Computed values

| crystal | space group | system | method | remark | result | experiment |
|---|---|---|---|---|---|---|
| tetragonal calcium wolframate | - | +1.5% uniaxial strain along [001] | r²SCAN | - | mean atomic volume 13.2 Å3/atom | unstrained CaWO4 (I41/a): volume 13.04 Å³/atom (298 K, diffraction) |
| Sc2NO | R-3m | - | GGA-PBEsol | - | ΔH_f -2.70 eV per atom | - |
| InGaSSe | - | sheet, -0.75% biaxial strain in its plane | HSE06@PBE | - | computed energy gap 2.53 eV | - |
| orthorhombic GaInS3 | Cmc2_1 | -1% uniaxial strain along [001] | r²SCAN+D3(BJ) | - | mean atomic volume 22.1 Å3/atom | - |
| orthorhombic-I zirconium oxide | Pbca | +1.6% biaxial strain in the (001) plane, other dimensions held | vdW-DF2 | - | computed energy gap 3.56 eV | unstrained ZrO2 (phase not stated): band gap 5.8 eV |
| tetragonal AlBaInPo4 | P4_222 | - | PET-MAD-S 1.6 (machine-learned potential) | - | mean atomic volume 39.6 Å3/atom | - |
| hexagonal InSc2Se | P6_3/mmc | - | GGA-PBEsol | - | incompressibility 76 GPa | - |
| cubic SiSe2 (silicon(IV) selenide) | Pa-3 | - | HSE06+D3(BJ) | - | computed energy gap 0.00 eV | SiSe2 (phase not stated): band gap 2.4 eV |
| tetragonal N4UW | P4/mmm | - | HSE12 | - | softest optical mode frequency at q = 0 (negative if unstable) -585.5 1/cm | - |
| orthorhombic ordered Mg0.5Hg0.5Te | Aem2 | - | HSE | - | density ρ 5.775 g/cc; nearest-neighbor distance averaged over all atoms 2.807 angstrom; unit-cell parameter a 9.184 angstrom; lattice constant b 9.211 angstrom; c-axis length 13.05 angstrom | - |
| orthorhombic La3NbO7 | Pnma | - | mBEEF | doubtful: it includes the strain energy of another functional's geometry | ΔH_f -3.64 eV per atom | - |
| hexagonal CoN (cobalt mononitride) | P6_3mc | - | DFT-LDA | - | density of states N(E) averaged over approximately E_F ± 0.2 eV 0.670 states/eV per atom; average Fermi velocity 4.299 10⁵ m/s | - |
| orthorhombic Br2O4Pb2SnTe | Amm2 | -2.4% biaxial strain in the (100) plane | r²SCAN | - | hole conductivity effective mass (directional harmonic mean) 1.064 m₀; energy relative to the unstrained structure 7.654 meV atom⁻¹; average of the two in-plane principal stresses (tension taken as positive) -2.654 GPa | - |
| monoclinic Ge2Te5 | C2/m | - | PET-MAD-S 1.6 (machine-learned potential) | - | mean atomic volume 33.5 Å3/atom | - |
| orthorhombic GdPd2Sn3 | Pbcm | - | PBE+U | - | ΔH_f -0.64 eV per atom | - |
| tetragonal KTaF6 (potassium hexafluorotantalate(V)) | P4_2/mcm | - | PET-MAD-S 1.6 (machine-learned potential) | - | ΔH_f -3.53 eV per atom | - |